Simulation summary

[TM] Mo7Ta (space group No. 166), tungsten substituting for molybdenum (site 2 of 4), 1/28 substitution: density of states N(E) averaged over approximately EF ± 0.4 eV = 0.525 states/eV per atom
[DFT-r2SCAN] calcium zinc oxysulfide (space group No. 186), (11-20)-oriented surface, 9.3 Å thick film: calculated bandgap energy = 3.32 eV [observed: bulk CaZnOS (P63mc): band gap = 3.7 eV (experimental value quoted from Sambrook et al. 2007)]
[HISS] Cd3ZnS4 (space group R3m), (11-20) surface, 8.1 Å film: VBM depth below vacuum = 7.00 eV
[r²SCAN+SOC] Ag4Cu (space group Pmmm): calculated bandgap energy = 0.00 eV